Q: What does DFT-PBEsol give for CrIr3 in Pm-3m, no. 221?
A: The formation enthalpy is -0.22 eV per atom.

Q: What does DFT-PBEsol give for AgCo7 in P-6m2, no. 187?
A: The formation enthalpy is 0.19 eV per atom.

Q: What does DFT-HSE06 give for HfZn3Ga3 in R-3m?
A: The formation enthalpy is -0.21 eV per atom.

Q: What does DFT-r2SCAN give for Sn3Zn2Te5 in R-3m, no. 166?
A: The formation enthalpy is -0.23 eV per atom.

Task: estimate the MACE-MPA-0 (machine-learned potential) result for Pb2UP2O10 in C2/m, no. 12 (remark: doubtful: it relaxed to a cell whose proportions differ from the given one's by over 8%).
Answer: formation enthalpy -2.44 eV per atom

Q: What does DFT-r2SCAN give for MgSb2O6 in C2/m, no. 12?
A: The formation enthalpy is -1.81 eV per atom.
When MgSb2O6 (bystromite (tetragonal), P42/mnm) is measured, the formation enthalpy is -1743 kJ/mol (powder, 298.15 K, high-temperature oxide melt solution calorimetry).

Q: What does SCAN give for HfZrTa6Ge4 in Amm2 (remark: doubtful: it includes the strain energy of another functional's geometry)?
A: The formation enthalpy is -0.49 eV per atom.

Task: estimate the RPA@r2SCAN result for PdNiInSn in P4mm.
Answer: formation enthalpy -0.25 eV per atom

Task: estimate the PET-OMat-S (machine-learned potential) result for Li3GaTe4 in I-42m, no. 121.
Answer: formation enthalpy -0.52 eV per atom

Task: estimate the DFT-HSE06 result for PdSi2 in Pnnm (remark: doubtful: it includes the strain energy of another functional's geometry).
Answer: formation enthalpy -0.27 eV per atom

Task: estimate the MACE-MPA-0 (machine-learned potential) result for Co4CuPt3 in Cm, no. 8.
Answer: formation enthalpy -0.02 eV per atom

Q: What does PET-MAD-S 1.6 (machine-learned potential) give for V3Ru3Ga2 in R3m, no. 160?
A: The formation enthalpy is -0.41 eV per atom.